Simulation summary

We ran GGA-PBE on wurtzite GaN in P63mc (+2% biaxial strain in the (0001) plane) and found that its hole mass (harmonic mean over directions) is 0.336 m_e, its energy relative to the unstrained cell is 11.23 meV/atom and its mean in-plane stress, positive in tension is 7.381 GPa. In the lab, unstrained GaN (hexagonal, P63mc) shows a hole mass of 0.6 m_e (298 K).

When CsRbSnCl6 in F-43m is calculated with LDA, the volume is 27.0 Å³ per atom.

We ran rev-vdW-DF2 on PbSb2Te4 in R-3m (+3% biaxial strain in the (0001) plane) and found that its energy relative to the unstrained cell is 11.13 meV/atom and its mean in-plane stress, positive in tension is 1.745 GPa.

We ran GGA-PBEsol on zirconium(IV) silicate in F4̄3m, no. 216 (at 1.5 gigapascals) (remark: without LO-TO splitting) and found that its highest zone-center phonon is 1070 cm⁻¹. Experimentally, ZrSiO4 (zircon, tetragonal, I41/amd) at ambient pressure has a highest zone-centre phonon of 1008 cm⁻¹ (Raman spectroscopy).

When PbBiFeTiO6 in Imm2 (-0.5% biaxial strain in the (100) plane) is calculated with LDA, the magnetic moment is 0.50 μB per atom.

We ran PET-OMat-S (machine-learned potential) on VCr2 in P-3m1 and found that its formation energy is 0.28 eV per atom.

When Ge₂Si in P3m1, no. 156 (uniaxial strain ε = -1% along [112̄0]) is calculated with r²SCAN, the energy relative to the unstrained cell is 1.183 meV/atom and the uniaxial stress, positive in tension is -1.579 GPa.

We ran GGA-PBE on Nb₃Mo₃PtAl in R3, no. 146 (uniaxially strained by +2% along [0001], zero transverse strain) and found that its density of states within about 0.2 eV of the Fermi level is 1.293 states/eV per atom, its energy relative to the unstrained cell is 5.649 meV/atom and its uniaxial stress, positive in tension is 5.682 GPa.

When cinnabar (HgS) in P3221 is calculated with PET-MAD-S 1.6+D3(BJ) (machine-learned potential), the volume is 23.9 Å³ per atom. In the lab, it shows a volume of 23.55 Å³/atom (diffraction).

When KFeTe₂ in C2/c, no. 15 ((010)-plane biaxial strain: +1.5%) is calculated with GGA-PBE, the largest spin moment on one atom is 2.929 μB, the energy relative to the unstrained cell is 1.612 meV/atom and the mean in-plane stress, positive in tension is 0.496 GPa.

We ran GGA-PBE on a free-standing 2D crystal of ordered WS₀.₅Se₁.₅ and found that its mean distance to the nearest neighbour is 2.525 Å, its height between the outermost atoms is 3.842 Å, its lattice constant a is 3.280 Å, its lattice constant b is 11.71 Å and its mean distance from the W site to its 6 nearest neighbours is 2.553 Å.

We ran LDA on SrAg₃AuSb₂ in R3m, no. 160 and found that its calculated band gap is 0.00 eV.

When ordered Zr₀.₅Ti₀.₅N in R3̄m, no. 166 is calculated with WC (remark: doubtful: it includes the strain energy of another functional's geometry), the energy relative to the P-6m2 structure is -85.42 meV/atom.

When Ni₃In₂VO₈ in R3̄m, no. 166 is calculated with PBE+U, the formation energy is -1.76 eV per atom.

We ran PET-OMat-S (machine-learned potential) on Sr₂AgCrO₄ in P4/mmm, no. 123 (remark: not the ground state) and found that its elastic constant C44 is 28.47 GPa.

When MnZn₃ in Pm3̄m, no. 221 is calculated with optB88-vdW, the magnetic moment is 0.61 μB per atom.

When ZrNb₂N₃ in Immm, no. 71 (+2% equibiaxial strain in (001), other strain components zero) is calculated with PET-MAD-S 1.6 (machine-learned potential), the energy relative to the unstrained cell is 15.19 meV/atom and the mean in-plane stress, positive in tension is 10.31 GPa.

When KNaNiF₄ in Fmm2, no. 42 is calculated with r²SCAN (remark: doubtful), the calculated band gap is 3.38 eV.

We ran MACE-MPA-0 (machine-learned potential) on KCa₄AsO₃ in P6̄m2, no. 187 and found that its lowest optical phonon at the zone centre (negative if imaginary) is -47.55 cm⁻¹.

When alpha-cristobalite-like carbon dioxide in P4₁2₁2, no. 92 is calculated with SCAN, the volume is 7.5 Å³ per atom. Experimentally, CO2 (Pa-3) has a volume of 14.82 Å³/atom (150 K, diffraction).

We ran GGA-PBEsol on GeTiO4 in P-421m (on the lattice of GeSiO4) and found that its lowest optical phonon at the zone centre (negative if imaginary) is -124.0 cm⁻¹, its mean electronic relative permittivity is 5.751 and its long-wavelength refractive index (mean over directions) is 2.398.

When lanthanum lutetium oxide in R3̄c, no. 167 is calculated with HSE06@PBE, the calculated band gap is 6.29 eV. Experimentally, LaLuO3 (Pnma) has an optical gap of 5.6 eV (at an unstated temperature, on a single crystal).

When plumbous oxide in P4₂/mmc, no. 131 is calculated with r²SCAN, the shear modulus (Hill average) is 14.74 GPa, the Young's modulus (Hill average) is 41.18 GPa, the elastic constant C11 is 102.4 GPa, the elastic constant C12 is 16.48 GPa, the elastic constant C13 is 59.90 GPa and the elastic constant C33 is 184.7 GPa.

We ran GGA-PBE on GdB₂C₂ in P4/mbm, no. 127 and found that its volume is 10.6 Å³ per atom.

We ran GGA-PBEsol on TaRuIrCo in Pmmm (-1.5% biaxial strain in the (100) plane) and found that its density of states within about 0.2 eV of the Fermi level is 0.774 states/eV per atom, its mean Fermi velocity is 4.253 10⁵ m/s, its energy relative to the unstrained cell is 8.461 meV/atom and its mean in-plane stress, positive in tension is -6.812 GPa.

When VTiC2 in P-6m2 is calculated with GGA-PBEsol, the volume is 9.3 Å³ per atom.

When a free-standing 2D crystal of ordered SnTe₀.₇₅Se₀.₂₅ is calculated with HSEsol, the electron affinity is 3.44 eV.

We ran PET-OMat-S (machine-learned potential) on Cs₂SnCdI₆ in P4/m, no. 83 and found that its elastic constant C11 is 15.98 GPa, its elastic constant C12 is 5.65 GPa, its elastic constant C13 is 17.60 GPa, its elastic constant C33 is 24.88 GPa and its elastic constant C44 is 5.59 GPa.

When Pt₃Hg in Pm3̄m, no. 221 (+1.6% equibiaxial strain in (111), other strain components zero) is calculated with WC, the density of states within about 0.2 eV of the Fermi level is 1.048 states/eV per atom and the mean Fermi velocity is 3.669 10⁵ m/s.

When ZrPtSe4 in P2/m (+2.25% shear strain between [001] and [010]) is calculated with r2SCAN0, the calculated band gap is 1.10 eV.

We ran EAM (force field) on NiCo₂Ag in P4/mmm, no. 123 and found that its volume is 12.9 Å³ per atom.

When HfTiN2 in P4/mmm is calculated with GGA-PBE, the volume is 10.8 Å³ per atom.